[rev-vdW-DF2] Ba₄Se₃ (space group C2/m, no. 12), using the Sr₄Se₃ cell parameters: calculated E_gap = 0.00 eV
[GFN1-xTB (tight binding)] GeSi13 (space group Cm), +1.6% uniaxial strain along [010]: calculated E_gap = 0.27 eV
[HSE06 hybrid DFT] CoIrPt₄Al₈ (space group C2/m, no. 12), -1.6% equibiaxial strain in (010): calculated E_gap = 0.00 eV
[r2SCAN meta-GGA] Ag₆Cu₂Zn (space group Fmmm, no. 69): calculated E_gap = 0.00 eV
[BLYP] Au8Al (space group C2/m): calculated E_gap = 0.00 eV
[BEEF-vdW] MgHfNi₄ (space group F4̄3m, no. 216): calculated E_gap = 0.00 eV
[rev-vdW-DF2] Sr2AsI (space group R-3m): calculated E_gap = 1.51 eV
[HSE06 hybrid DFT] VRuCoAl (space group P4mm, no. 99), using the VRuCoGa cell parameters: calculated E_gap = 0.00 eV
[HSE06 hybrid DFT] PbCl2-type CdF₂: calculated E_gap = 4.81 eV [experimental value: CdF2 (Fm-3m): band gap 7.8 eV (an indirect gap, at an unstated temperature)]
[HSE06 hybrid DFT] Sn₇S₂Se₂Te₃ (space group C2/m, no. 12), uniaxially strained by +1.5% along [100]: calculated E_gap = 0.00 eV
[HSE06 hybrid DFT] ZrPdAuIn (space group F4̄3m, no. 216): calculated E_gap = 0.00 eV
[HSEsol] CBr3F3Ge (space group C2/m): calculated E_gap = 4.84 eV